Task: estimate the OFR2 result for ordered Ti$_{0.5}$Zr$_{0.5}$B in No. 38 (in the unit cell of TiTaB$_{2}$).
Answer: calculated E$_{gap}$ 0.00 eV

Task: estimate the DSH result for ordered Hg$_{0.2}$Zn$_{0.8}$Se$_{0.2}$Te$_{0.8}$ in No. 8 (+1.5% biaxial (001) strain at constant perpendicular cell length).
Answer: calculated E$_{gap}$ 1.52 eV

Q: What does DD-PBE0 give for NbIrPb in No. 216?
A: The calculated E$_{gap}$ is 0.94 eV.

Task: estimate the HSE06 hybrid DFT result for ordered BeS$_{0.5}$Se$_{0.5}$ in No. 115 (P = 2 GPa).
Answer: calculated E$_{gap}$ 3.34 eV

Task: estimate the GGA-PBEsol result for BaSrSc2Se6 in Cm (on the lattice of BaSrSc2Te6).
Answer: calculated E$_{gap}$ 1.80 eV

Q: What does PBEsol0 give for CuGaSeTe in No. 24 (+0.8% (100) biaxial strain)?
A: The calculated E$_{gap}$ is 1.64 eV.
As measured, CuGaSeTe (I-42d) has a band gap of 1.5 eV (film, optical transmittance and reflectance).

Q: What does sX-LDA give for ordered Si$_{0.75}$Ge$_{0.25}$TeI in No. 1?
A: The calculated E$_{gap}$ is 1.05 eV.

Task: estimate the HSE06 hybrid DFT result for SnSe2 in I-42d.
Answer: calculated E$_{gap}$ 2.19 eV
Experimentally, SnSe2 (P-3m1) has a band gap of 1.05 eV (approximate value).

Task: estimate the HSE03 result for ScLi2RbAs2 in P-3m1.
Answer: calculated E$_{gap}$ 1.31 eV

Task: estimate the HSE06 hybrid DFT result for stannite-type Cu$_{2}$HgGeS$_{4}$.
Answer: calculated E$_{gap}$ 1.12 eV
In experiments on Cu2HgGeS4 (high-temperature orthorhombic, Pmn21), the band gap is 1.6 eV.

Q: What does HISS+SOC give for In2Ga5AlAs8 in P3m1?
A: The calculated E$_{gap}$ is 0.89 eV.

Q: What does WC+SOC give for ZrTe2 in Fd-3m (on the lattice of TiTe2)?
A: The calculated E$_{gap}$ is 0.00 eV.

Q: What does rSCAN give for ordered AlP$_{0.5}$Sb$_{0.5}$ in No. 160 (P = 3 GPa)?
A: The calculated E$_{gap}$ is 0.50 eV.

Task: estimate the GGA-PBEsol result for LiMgLaPd$_{2}$ in No. 119 (uniaxial [100] strain of -0.8%).
Answer: calculated E$_{gap}$ 0.00 eV

Task: estimate the LDA+SOC result for Sc2SiGeSe6 in R3.
Answer: calculated E$_{gap}$ 0.94 eV

Task: estimate the r2SCAN+D3(BJ)-ATM result for ordered Cs$_{2}$PtSTe$_{0.5}$Se$_{0.5}$ in No. 8 (P = 6 GPa).
Answer: calculated E$_{gap}$ 1.30 eV

Q: What does optB88-vdW give for CsRbMgSe$_{2}$ in No. 119?
A: The calculated E$_{gap}$ is 1.13 eV.

Q: What does HSE06 hybrid DFT give for NaAgNb$_{6}$O$_{16}$ in No. 5?
A: The calculated E$_{gap}$ is 3.10 eV.

Q: What does HSE06 hybrid DFT give for SrCa2I6 in P-6?
A: The calculated E$_{gap}$ is 3.80 eV.

Task: estimate the PBEsol+DMFT result for Sc$_{2}$TiZn$_{3}$ in No. 65.
Answer: calculated E$_{gap}$ 0.00 eV

Task: estimate the HSE06 hybrid DFT result for Zr$_{2}$TaB$_{6}$ in No. 191.
Answer: calculated E$_{gap}$ 0.00 eV

Task: estimate the optB88-vdW result for Ti$_{4}$PtZn in No. 123.
Answer: calculated E$_{gap}$ 0.00 eV

Task: estimate the LDA (VWN) result for SrLaInSn in No. 216.
Answer: calculated E$_{gap}$ 0.00 eV

Task: estimate the B3LYP result for InAl2NP2 in I-4m2 (+1.5% shear strain between [100] and [001]).
Answer: calculated E$_{gap}$ 1.55 eV